We ran r²SCAN on YInF6 in P4/mmm (-0.75% biaxial strain in the (110) plane) and found that its lattice constant a is 4.255 Å, its lattice constant c is 8.406 Å, its density is 3.467 g/cm³, its mean distance to the nearest neighbour is 2.094 Å, its shortest distance from In to its first shell of neighbours is 2.037 Å and its longest distance from In to its first shell of neighbours is 2.127 Å.
When tetragonal PbSn₄S₅ in I4/mmm, #139 (+1% [110] uniaxial strain) is calculated with PBEsol, the lattice constant a is 4.100 Å, the lattice constant c is 28.84 Å, the density is 5.769 g/cm³, the mean distance to the nearest neighbour is 2.839 Å, the shortest distance from S to its first shell of neighbours is 2.820 Å and the longest distance from S to its first shell of neighbours is 2.954 Å. When unstrained PbSn4S5 (montesite) is measured, the density is 5.66 g/cm³ (natural, massive; species status uncertain).
We ran PBE on monoclinic SnGe₂Si₃N₈ in Pm, #6 and found that its lattice constant a is 7.926 Å, its lattice constant b is 3.068 Å, its lattice constant c is 8.069 Å, its density is 4.468 g/cm³, its mean distance to the nearest neighbour is 1.787 Å and its β of the conventional cell is 119.3 °.
We ran PBEsol on cubic TiCo in Pm3̄m, #221 (remark: not the ground state) and found that its lattice constant a is 2.937 Å, its density is 7.002 g/cm³, its mean distance to the nearest neighbour is 2.543 Å, its shortest distance from Ti to its first shell of neighbours is 2.543 Å and its longest distance from Ti to its first shell of neighbours is 2.543 Å. In the lab, it shows a = 2.995 Å (CsCl type).
We ran PBE on tetragonal NbP in I4₁md, #109 and found that its lattice constant a is 3.343 Å, its lattice constant c is 11.43 Å, its density is 6.441 g/cm³, its mean distance to the nearest neighbour is 2.540 Å, its shortest distance from P to its first shell of neighbours is 2.540 Å and its longest distance from P to its first shell of neighbours is 2.546 Å. When it is measured, a = 3.334, c = 11.378 Å (β, NbAs type) and the density is 6.5 g/cm³ (tetragonal, 298 K).
We ran PBEsol on rhombohedral ScZnAlO₄ in R3m, #160 ((0001) biaxial strain, ε = -3%) and found that its lattice constant a is 3.118 Å, its lattice constant c is 25.87 Å, its density is 4.606 g/cm³, its mean distance to the nearest neighbour is 1.910 Å, its shortest distance from Al to its first shell of neighbours is 1.800 Å and its longest distance from Al to its first shell of neighbours is 1.911 Å.
We ran PBE on alpha-Zn3P2 in P42/nmc (-1.6% biaxial strain in the (001) plane) and found that its lattice constant a is 7.995 Å, its lattice constant c is 11.61 Å, its density is 4.622 g/cm³, its mean distance to the nearest neighbour is 2.358 Å, its shortest distance from Zn to its first shell of neighbours is 2.329 Å and its longest distance from Zn to its first shell of neighbours is 2.604 Å. When unstrained Zn3P2 (tetragonal D5_9 type, P42/nmc) is measured, the density is 4.55 g/cm³. When unstrained Zn3P2 (tetragonal, P42/nmc) is measured, a = 8.1, c = 11.45 Å.
We ran PBE on orthorhombic TiW in Cmmm, #65 and found that its lattice constant a is 3.173 Å, its lattice constant b is 4.550 Å, its lattice constant c is 4.485 Å, its density is 11.88 g/cm³, its mean distance to the nearest neighbour is 2.747 Å and its shortest distance from W to its first shell of neighbours is 2.747 Å.
When rhombohedral Sn₂S₃Te in R3̄m, #166 (+2% [112̄0] uniaxial strain) is calculated with PBEsol, the lattice constant a is 7.719 Å, the lattice constant c is 17.68 Å, the density is 4.965 g/cm³, the mean distance to the nearest neighbour is 2.637 Å, the shortest distance from S to its first shell of neighbours is 2.567 Å and the longest distance from S to its first shell of neighbours is 2.623 Å.
We ran PBEsol on SnS2 in Fd-3m (+0.8% uniaxial strain along [111]) and found that its lattice constant a is 10.37 Å, its density is 4.352 g/cm³, its mean distance to the nearest neighbour is 2.573 Å, its shortest distance from Sn to its first shell of neighbours is 2.570 Å, its longest distance from Sn to its first shell of neighbours is 2.578 Å and its mean transverse strain is -0.132 %. Experiment gives unstrained SnS2 (berndtite, P-3m1) a density of 4.5 g/cm³ (synthetic).
When orthorhombic Na₂Si₂Se₅ in Cmcm, #63 ((100) biaxial strain, ε = -2.25%) is calculated with PBEsol, the lattice constant a is 13.54 Å, the lattice constant b is 12.85 Å, the lattice constant c is 10.61 Å, the density is 3.577 g/cm³, the mean distance to the nearest neighbour is 2.411 Å and the shortest distance from Na to its first shell of neighbours is 2.939 Å. In experiments on unstrained Na2Si2Se5 (phase not stated), the density is 3.44 g/cm³ (orthorhombic, calculated from lattice parameters, X-ray).
We ran PBEsol on MgIr6Ga6 in P6/mmm (at 16 GPa) and found that its lattice constant a is 5.273 Å, its lattice constant c is 7.875 Å, its density is 13.98 g/cm³, its mean distance to the nearest neighbour is 2.491 Å, its shortest distance from Ir to its first shell of neighbours is 2.471 Å and its longest distance from Ir to its first shell of neighbours is 2.746 Å.
When RbKHgO2 in I4mm (-2.4% uniaxial strain along [001]) is calculated with PBE, the lattice constant a is 4.171 Å, the lattice constant c is 13.94 Å, the density is 4.892 g/cm³, the mean distance to the nearest neighbour is 2.258 Å, the shortest distance from O to its first shell of neighbours is 1.992 Å and the longest distance from O to its first shell of neighbours is 1.995 Å.
When TeO2 in P43212 is calculated with PBE, the lattice constant a is 4.976 Å, the lattice constant c is 7.628 Å, the density is 5.613 g/cm³ and the mean distance to the nearest neighbour is 1.912 Å. Experiment gives TeO2 (P43212) a = 4.79 Å (α (paratellurite), single crystal) and a density of 5990 kg/m³, or 5.99 g/cm³ (tetragonal 422).
When hexagonal BaBPF₁₀ in P6̄2m, #189 ((0001) biaxial strain, ε = +0.5%) is calculated with PBE, the lattice constant a is 10.66 Å, the lattice constant c is 6.197 Å, the density is 3.017 g/cm³, the mean distance to the nearest neighbour is 1.633 Å, the shortest distance from Ba to its first shell of neighbours is 2.660 Å and the longest distance from Ba to its first shell of neighbours is 3.009 Å. Experiment gives unstrained BaBPF10 (P-62m) a = 10.225, c = 6.154 Å (single crystal, 200 K, single-crystal X-ray diffraction).
We ran PBE on rhombohedral Ga₃AlAs₂Sb₂ in R3m, #160 ((0001) biaxial strain, ε = +1.5%) and found that its lattice constant a is 4.308 Å, its lattice constant c is 41.16 Å, its density is 4.739 g/cm³, its mean distance to the nearest neighbour is 2.567 Å, its shortest distance from Sb to its first shell of neighbours is 2.659 Å and its longest distance from Sb to its first shell of neighbours is 2.698 Å.
When monoclinic PtPd₂NiSi₄ in Pm, #6 ((001) biaxial strain, ε = -0.75%) is calculated with PBEsol, the lattice constant a is 5.392 Å, the lattice constant b is 3.450 Å, the lattice constant c is 5.975 Å, the density is 8.650 g/cm³, the mean distance to the nearest neighbour is 2.371 Å and the shortest distance from Si to its first shell of neighbours is 2.342 Å.
When trigonal AuCuSnBi in P3m1, #156 ((112̄0) biaxial strain, ε = -2%) is calculated with PBE, the lattice constant a is 4.409 Å, the lattice constant c is 5.265 Å, the density is 10.78 g/cm³, the mean distance to the nearest neighbour is 2.709 Å, the shortest distance from Cu to its first shell of neighbours is 2.586 Å and the longest distance from Cu to its first shell of neighbours is 2.866 Å.
When trigonal Mo₂SSe₂Te in P3m1, #156 (external pressure of 6 GPa) is calculated with PBE+D3(BJ), the lattice constant a is 3.234 Å, the lattice constant c is 12.24 Å, the density is 7.629 g/cm³, the mean distance to the nearest neighbour is 2.499 Å, the shortest distance from Te to its first shell of neighbours is 2.677 Å and the longest distance from Te to its first shell of neighbours is 2.677 Å.
When monoclinic Ga₃AlO₆ in Cm, #8 ((001) biaxial strain, ε = +1%) is calculated with PBE, the lattice constant a is 12.43 Å, the lattice constant b is 3.070 Å, the lattice constant c is 5.810 Å, the density is 5.129 g/cm³, the mean distance to the nearest neighbour is 1.884 Å and the shortest distance from O to its first shell of neighbours is 1.856 Å.
When IrCo3GeSi3 in R3 (at 7.5 GPa) is calculated with PBE, the lattice constant a is 6.371 Å, the lattice constant c is 7.921 Å, the density is 9.410 g/cm³, the mean distance to the nearest neighbour is 2.346 Å, the shortest distance from Si to its first shell of neighbours is 2.334 Å and the longest distance from Si to its first shell of neighbours is 2.929 Å.
When cubic Mg₈Fe₄B in Fd3̄m, #227 is calculated with PBE, the lattice constant a is 12.17 Å.
We ran PBEsol on monoclinic ZrO₂ and found that its lattice constant a is 5.116 Å, its lattice constant b is 5.200 Å, its lattice constant c is 5.284 Å, its density is 5.905 g/cm³, its mean distance to the nearest neighbour is 2.078 Å and its β of the conventional cell is 99.59 °. In experiments on ZrO2 (P21/c), a = 5.147, b = 5.204, c = 5.313 Å (X-ray powder diffraction, on the paper's own axes) and the density is 5.65 g/cm³ (monoclinic).
We ran r2SCAN+D3(BJ) on Sn3Se2S4 in P-1 and found that its lattice constant a is 6.431 Å, its lattice constant b is 6.431 Å, its lattice constant c is 7.089 Å, its density is 4.912 g/cm³ and its mean distance to the nearest neighbour is 2.594 Å.
When cubic Ga₄As₃P in P4̄3m, #215 is calculated with PBEsol, the lattice constant a is 5.604 Å, the density is 5.043 g/cm³ and the mean distance to the nearest neighbour is 2.404 Å.
When monoclinic YSc₆InN₈ in C2/m, #12 (+2.4% [001] uniaxial strain) is calculated with PBE, the lattice constant a is 10.29 Å, the lattice constant b is 4.585 Å, the lattice constant c is 9.379 Å, the density is 4.939 g/cm³, the mean distance to the nearest neighbour is 2.251 Å and the shortest distance from N to its first shell of neighbours is 2.205 Å.
We ran PBEsol on monoclinic Sc₄GaAl₃N₈ in Pm, #6 (-2% [100] uniaxial strain) and found that its lattice constant a is 5.945 Å, its lattice constant b is 3.054 Å, its lattice constant c is 9.190 Å, its density is 4.646 g/cm³, its mean distance to the nearest neighbour is 2.077 Å and its shortest distance from Al to its first shell of neighbours is 1.992 Å.
We ran PBEsol on orthorhombic VNbO₄ in Cmmm, #65 (-3% [100] uniaxial strain) and found that its lattice constant a is 6.372 Å, its lattice constant b is 6.624 Å, its lattice constant c is 3.016 Å, its density is 5.423 g/cm³, its mean distance to the nearest neighbour is 1.959 Å and its shortest distance from Nb to its first shell of neighbours is 1.956 Å.
When monoclinic GaB₃N₂P₂ in Cm, #8 ((001) biaxial strain, ε = -1%) is calculated with PBE+D3(BJ), the lattice constant a is 11.92 Å, the lattice constant b is 2.857 Å, the lattice constant c is 10.17 Å, the density is 3.691 g/cm³, the mean distance to the nearest neighbour is 1.670 Å and the shortest distance from B to its first shell of neighbours is 1.412 Å.
We ran LDA on tetragonal ScInN₂ in P4/mmm, #123 (-0.5% [001] uniaxial strain) and found that its lattice constant a is 3.191 Å, its lattice constant c is 4.537 Å, its density is 6.749 g/cm³, its mean distance to the nearest neighbour is 2.256 Å, its shortest distance from N to its first shell of neighbours is 2.256 Å and its longest distance from N to its first shell of neighbours is 2.269 Å.
We ran PBE on V5Mn2B7 in Cmmm and found that its lattice constant a is 7.563 Å, its lattice constant b is 12.44 Å and its lattice constant c is 2.956 Å.
When orthorhombic Tm₂MnB₂ in Pnma, #62 is calculated with PBE, the lattice constant a is 6.538 Å, the lattice constant b is 5.099 Å and the lattice constant c is 10.01 Å.